HSE06+D3(BJ) gives Mo3S3Se2Te in Cm (-1.5% biaxial strain in the (001) plane) a calculated direct gap E$_{g}$,dir of 1.731 eV, an elastic strain energy of 7.014 meV atom⁻¹ and an average in-plane normal stress (+ tensile, − compressive) of -4.177 GPa.
HSE06 predicts that ScNa3P2O8 in #12 has a calculated direct gap E$_{g}$,dir of 6.337 eV.
mBJ predicts that tetragonal Ba$_{2}$SiO$_{4}$ in I4/mmm, No. 139 has a calculated direct gap E$_{g}$,dir of 4.926 eV.
HSE06 gives chalcopyrite CdGeAs$_{2}$ (+3% strain along [110], no Poisson relaxation) a calculated direct gap E$_{g}$,dir of 0.307 eV, an elastic strain energy of 8.364 meV atom⁻¹ and a uniaxial stress (+ tensile, − compressive) of 3.272 GPa. In the lab, unstrained CdGeAs2 (I-42d) shows a band gap of 0.57 eV.
HSE06 predicts that orthorhombic MgSO$_{4}$ in Pmn2$_{1}$, No. 31 has a calculated direct gap E$_{g}$,dir of 7.976 eV.
r2SCAN gives trigonal Mg$_{2}$SrPAs in P3m1, No. 156 (keeping the CaMg$_{2}$PAs lattice) a calculated direct gap E$_{g}$,dir of 2.571 eV.
HSE06 predicts that hexagonal MgBaOS in P6$_{3}$mc, No. 186 (keeping the BaCdOS lattice) has a calculated direct gap E$_{g}$,dir of 4.431 eV.
HSE06 predicts that tetragonal AlGaBeSe$_{4}$ in I$\bar{4}$, No. 82 (biaxial ε$_{∥}$ = -1.6%, (001) plane) has a calculated direct gap E$_{g}$,dir of 2.910 eV, an elastic strain energy of 3.042 meV atom⁻¹ and an average in-plane normal stress (+ tensile, − compressive) of -1.386 GPa.
HSE06 predicts that Mg2AsP3 in C2 has a calculated direct gap E$_{g}$,dir of 1.821 eV.
DD-r2SCANH+SOC predicts that trigonal SnHf$_{2}$S$_{2}$Se$_{4}$ in P3m1, No. 156 (+1% [11$\bar{2}$0] uniaxial strain) has a calculated direct gap E$_{g}$,dir of 2.117 eV.
DSH+SOC predicts that tetragonal CdBeGe$_{2}$As$_{4}$ in I$\bar{4}$, No. 82 (-1% [001] uniaxial strain) has a calculated direct gap E$_{g}$,dir of 1.090 eV.
evGW@r2SCAN gives trigonal In$_{2}$Ca$_{2}$Se$_{5}$ in P$\bar{3}$m1, No. 164 a calculated direct gap E$_{g}$,dir of 1.651 eV.
HSE06 predicts that orthorhombic SnZn$_{2}$O$_{4}$ in Pbam, No. 55 has a calculated direct gap E$_{g}$,dir of 3.151 eV.
HSE06 gives trigonal GaIn$_{2}$ScN$_{4}$ in P3m1, No. 156 a calculated direct gap E$_{g}$,dir of 1.961 eV.
PBEsol+D3 gives tetragonal AuCs$_{5}$Br$_{4}$ in I4/mmm, No. 139 a calculated direct gap E$_{g}$,dir of 2.741 eV.
LAK gives tetragonal Sr$_{3}$AsClBr$_{2}$ in P4/mmm, No. 123 a calculated direct gap E$_{g}$,dir of 1.961 eV.
TASK predicts that hexagonal CaBa$_{2}$Cl$_{6}$ in P$\bar{6}$2m, No. 189 has a calculated direct gap E$_{g}$,dir of 6.072 eV.
M06-SX gives RbK3Zn2As2H2 in Pm a calculated direct gap E$_{g}$,dir of 2.466 eV.
HISS predicts that rhombohedral Al$_{5}$As$_{4}$Sb in R3m, No. 160 has a calculated direct gap E$_{g}$,dir of 1.980 eV.
DD-RSH-CAM predicts that tetragonal TaScO$_{4}$ in I$\bar{4}$m2, No. 119 (-2.25% [001] uniaxial strain) has a calculated direct gap E$_{g}$,dir of 5.484 eV.
r2SCANh gives tetragonal PbTiO3 in P4mm (+4.5% biaxial strain in the (110) plane, other dimensions held) a calculated direct gap E$_{g}$,dir of 3.861 eV.
DD-RSH-CAM gives MgCu2S2 in P-3m1 a calculated direct gap E$_{g}$,dir of 2.648 eV.
LDA predicts that α-rhombohedral B (+2.4% biaxial strain in (0001), no Poisson relaxation) has a calculated direct gap E$_{g}$,dir of 2.169 eV. In experiments on B (amorphous), the smallest direct gap is 1.38 eV (film, from spectral dependence of imaginary permittivity, optical constants).
GW (G₀W₀@HSE06) predicts that rhombohedral Sn$_{2}$RbCsO$_{3}$ in R$\bar{3}$m, No. 166 (at p = 4.5 GPa) has a calculated direct gap E$_{g}$,dir of 1.891 eV.